DFT results

Measurements on unstrained CuInO2 (R-3m) find a volume of 13.60 Å³/atom (diffraction). According to PBE, 2H-CuInO2 [P63/mmc] (+3.6% biaxial strain in the (0001) plane) has a volume of 14.9 Å³ per atom. According to PBEsol, NbGe₂Sb [R3m] has a volume of 20.1 Å³ per atom. According to PBEsol, Sr2CuCrO4 [P4/mmm] (remark: not the ground state) has a volume of 13.2 Å³ per atom. According to AM05, NbOS [Cmmm] has a volume of 15.2 Å³ per atom. At the PBE level, BaSnCO [P3m1] (at 1 GPa) shows a volume of 21.6 Å³ per atom. At the PBEsol level, Ta₂WCN₂ [Pm] shows a volume of 11.2 Å³ per atom. Measurements on unstrained BN (F-43m) find a volume of 5.91 Å³/atom (diffraction). According to non-SCC DFTB (tight binding), w-BN (under biaxial strain of +3% in the (0001) plane) has a volume of 6.7 Å³ per atom. In the lab, Si3N4 (P31c) shows a volume of 10.49 Å³/atom (diffraction). At the PET-OMat-S (machine-learned potential) level, α-Si₃N₄ [P31c] shows a volume of 10.7 Å³ per atom. At the EAM (force field) level, WMoCo₆ [P6̄m2] (+1.5% uniaxial strain parallel to [112̄0]) shows a volume of 12.2 Å³ per atom. According to MACE-MPA-0 (machine-learned potential), GeSiO₄ [C222₁] (under biaxial strain of +3% in the (001) plane) has a volume of 16.6 Å³ per atom. At the PBEsol level, Fe₄PtNi₅ [P2/m] (under biaxial strain of -3% in the (100) plane) shows a volume of 10.9 Å³ per atom. At the LDA level, NbP [P6₃/mmc] (starting model isostructural with NiAs) shows a volume of 15.5 Å³ per atom. In the lab, Ni (Fm-3m) shows a volume of 10.94 Å³/atom (diffraction). At the CHGNet 0.3.0 (machine-learned potential) level, fcc Ni shows a volume of 10.8 Å³ per atom. At the revPBE level, Ga₃PAs₂ [P3m1] (P3m1 configuration, 17% heteroatomic pairs) shows a volume of 23.5 Å³ per atom. In the lab, Ti (P63/mmc) shows a volume of 17.66 Å³/atom (diffraction). According to LDA, fcc Ti has a volume of 16.1 Å³ per atom. At the MACE-MPA-0 (machine-learned potential) level, W8CoNiSi2 [P422] (-3% biaxial strain in the (001) plane) shows a volume of 13.8 Å³ per atom. According to PET-OMat-S (machine-learned potential), RhCo [R3̄m] (remark: not the ground state) has a volume of 12.7 Å³ per atom. As measured, HfRu (Pm-3m) has a volume of 16.77 Å³/atom (diffraction). At the rSCAN level, B2 HfRu [Pm3̄m] shows a volume of 16.7 Å³ per atom. At the PET-OMat-S (machine-learned potential) level, Ni₃Sn₂Sb₂ [C2/m] shows a volume of 18.5 Å³ per atom. As measured, PbZrO3 (Pbam) at ambient pressure has a volume of 14.25 Å³/atom (300 K, diffraction). At the r2SCAN level, PbZrO₃ [Pm3̄m] (external pressure of 20 GPa) shows a volume of 13.1 Å³ per atom. At the LDA level, SnGeSi₂O₈ [Pm] (under biaxial strain of -2% in the (010) plane) shows a volume of 8.7 Å³ per atom. According to PET-OMat-S (machine-learned potential), ScFe5Sn2C2 [I4/mmm] (remark: not the ground state) has a volume of 12.5 Å³ per atom. According to PET-OMAD-S (machine-learned potential), C₅Si₃ [P3m1] has a volume of 9.0 Å³ per atom. At the PET-OMat-S (machine-learned potential) level, YFe3 [R-3m] (-1% biaxial strain in the (0001) plane) shows a volume of 14.9 Å³ per atom.